DFT results

| compound | space group | case | theory | remark | calculated band gap [eV] | lab value |
|---|---|---|---|---|---|---|
| B2 NiMn | Pm-3m | - | PBE | - | 0.00 | NiMn (L1_0, P4/mmm): band gap 0 eV (a metal, no gap) |
| cubic LAO | - | - | HSE06@PBE | - | 5.11 | LaAlO3 (amorphous): band gap 5.6 eV |
| Cd2SeTe | P-4m2 | -0.8% biaxial strain in the (001) plane | HSE06@PBE | - | 1.20 | - |
| KYS2 | R-3m | +1.5% biaxial strain in the (0001) plane | HSE06@PBE | - | 3.55 | KYS2 (R-3m): band gap 4.01 eV (doped, band edge in photoluminescence excitation) |
| Li2CoRhO4 | C2/m | -1.5% biaxial strain in the (100) plane, other dimensions held | SCAN | - | 1.77 | - |
| In$_2$GaP$_3$ | I$\bar{4}$m2, No. 119 | -3% biaxial strain in the (001) plane, other dimensions held | HSE06@PBE | - | 1.92 | - |
| BaPbZrHfO6 | P4mm | at 5 GPa | PBE | - | 3.42 | - |
| MgTe$_3$ | P$\bar{4}$2$_1$m, No. 113 | -3% biaxial strain in the (001) plane | HSE06@PBE | - | 0.79 | - |
| Pb$_2$SbTaO$_6$ | Amm2, No. 38 | - | r²SCAN | - | 0.70 | - |
| CdZnS2 | P3m1 | P3m1 order with 25% unlike pairs | HSE06@PBE | - | 2.28 | - |
| In$_4$GaP$_4$As | Cm, No. 8 | -2% biaxial strain in the (001) plane | HSE06@PBE | doubtful: the k-mesh, or the interpolation on it, may be too coarse | 1.21 | - |
| tetragonal zirconium oxysulfide | - | -0.75% biaxial strain in the (001) plane | GW (G0W0 from PBE) | - | 1.57 | - |
| BaAgBi | P6$_3$/mmc, No. 194 | at 1 GPa | WC | - | 0.00 | - |
| Sn2GeSi5 | P-42m | - | HSE06 | - | 0.77 | - |
| CoZnAsBr | R3m, No. 160 | - | LDA | - | 0.00 | - |
| PbSiGe$_2$ | P$\bar{4}$m2, No. 115 | +2.4% uniaxial strain along [100] | r²SCAN | - | 0.00 | - |